ordered SnS1.5Se0.5 (P3m1) by PBE+D3(BJ) => volume 23.3 Å³ per atom
WZrS4 (C2) by DFT (PBE) => density 3.748 g/cm³, mean distance to the nearest neighbour 2.312 Å, lattice constant a 11.94 Å, lattice constant b 11.77 Å, lattice constant c 11.74 Å, β of the conventional cell 120.0 °
Ba2GaTaN4 (P4mm) by MACE-MPA-0+D3(BJ) (machine-learned potential) => bulk modulus 112 GPa
NiAs-type AlP (P63/mmc) by DFT-LDA => lowest optical phonon at the zone centre (negative if imaginary) 189.3 cm⁻¹
W2SSe3 (P3m1) by GFN1-xTB (tight binding) => volume 18.3 Å³ per atom
cristobalite-type BPO4 (I-4), -1% biaxial strain in the (001) plane by HSE06@PBE => calculated smallest direct gap 9.497 eV
ordered Sn0.1Si0.9 (I-4m2) by DFT (PBEsol) => bulk modulus 86 GPa
NaNbS2 (P63/mmc), -3.6% (10-10) biaxial strain by PW91 => volume 17.1 Å³ per atom [experiment: unstrained NaNbS2 (P63/mmc): volume 17.81 Å³/atom (diffraction)]
MnFeNi6 (P4/mmm) by SCAN => net magnetic moment 1.38 μB per atom
Mg7PbSe6Te2 (Amm2), +1.2% strain applied along the [001] axis by DFT (PBEsol) => longest distance from Se to its first shell of neighbours 2.606 Å, mean transverse strain -0.512 %
Pt (Fm-3m) by GFN1-xTB (tight binding) => volume 17.3 Å³ per atom [experiment: volume 15.08 Å³/atom (diffraction)]
K4NiFe2O6 (C2/m) by PBE+U => volume 17.5 Å³ per atom
AgAuNi4Sn4 (Pm), +1.2% uniaxial strain along [010] by SevenNet-l3i5 (machine-learned potential) => volume 17.5 Å³ per atom
CaZn2Cu3 (Cmmm), -3% strain applied along the [100] axis by DFT (PBEsol) (remark: doubtful: the k-mesh, or the interpolation on it, may be too coarse) => density of states within about 0.2 eV of the Fermi level 0.459 states/eV per atom
ordered Si0.5Ge0.5 (P3m1), +1% [1-100] uniaxial strain, lateral dimensions fixed by PET-OMat-S+D3(BJ) (machine-learned potential) => energy relative to the unstrained cell 1.036 meV/atom, uniaxial stress, positive in tension 1.506 GPa
HfMoS4 (Pm) by LAK (remark: doubtful: it includes the strain energy of another functional's geometry) => formation energy -1.11 eV per atom
AuZn3 (Pm-3m) by DFT (PBEsol) => density of states within about 0.2 eV of the Fermi level 0.242 states/eV per atom, mean Fermi velocity 13.37 10⁵ m/s, shear modulus (Hill average) 24.81 GPa, Young's modulus (Hill average) 69.57 GPa, elastic constant C11 150.0 GPa, elastic constant C12 102.6 GPa
MgZnO2 (R-3m), -2% uniaxial strain along [0001] by DFT (PBEsol) => volume 9.4 Å³ per atom
Co4B3 (C2/c), +1% strain applied along the [001] axis by DFT (PBE) => lattice constant a 6.288 Å, lattice constant b 4.886 Å, lattice constant c 7.723 Å, density 7.649 g/cm³, mean distance to the nearest neighbour 1.968 Å, shortest distance from Co to its first shell of neighbours 2.011 Å
SiO2 (Cc), -4.5% [100] uniaxial strain, lateral dimensions fixed by r2SCAN meta-GGA (remark: doubtful) => hole mass (harmonic mean over directions) 2.305 m_e
NaLaPb2O6 (P4/mmm) by DFT (PBEsol) (remark: doubtful) => density of states within about 0.2 eV of the Fermi level 0.053 states/eV per atom
CdMnO2 (R3m) by MACE-MPA-0 (machine-learned potential) (remark: not the ground state; without LO-TO splitting) => highest zone-center phonon frequency 455 cm⁻¹
ScGa2In3N6 (C2/m), +3% [001] uniaxial strain, lateral dimensions fixed by r2SCAN meta-GGA => mean electron effective mass 0.14 electron masses
ordered GaTe0.5Se0.5 (Fmmm), +1% (001) biaxial strain by DFT (PBE) => volume 27.0 Å³ per atom
Ba2CeSnO6 (P4/mmm) by DFT (PBEsol) => volume 15.7 Å³ per atom
LiVI4, nanosheet by DFT-LDA (remark: not the ground state) => calculated band gap 0.00 eV
Pt2BeGe (Fm-3m) by SevenNet-0 (machine-learned potential) => formation energy -0.33 eV per atom
Al2O3 (R-3) by rSCAN => calculated smallest direct gap 6.965 eV [experiment: Al2O3 (hR10, R-3c): band gap 8.7 eV (ceramic, >99% purity)]
Mg2ZnO3 (I4/mmm), +0.8% uniaxial strain along [100] by SevenNet-0 (machine-learned potential) => volume 9.9 Å³ per atom
ordered Sc0.75In0.25N (C2/m) by r2SCAN meta-GGA => calculated band gap 1.37 eV
LaLuAl2O6 (P-3m1) by DFT (PBEsol) (remark: without LO-TO splitting) => highest zone-center phonon frequency 866 cm⁻¹
In (Im-3m) by PBEsol+D3(BJ) => volume 24.2 Å³ per atom [experiment: In (I4/mmm): volume 25.49 Å³/atom (diffraction)]